| compound | space group | theory | result | experimental value |
|---|---|---|---|---|
| Ga3AuSm | I-4m2, no. 119 | PBE | volume 20.6 Å³/atom | - |
| MoWS4 | P-3m1 | SCAN | calculated energy gap 0.90 eV | MoWS4 (alloy, P63/mmc): band gap 1.4 eV (photoluminescence at ambient conditions) |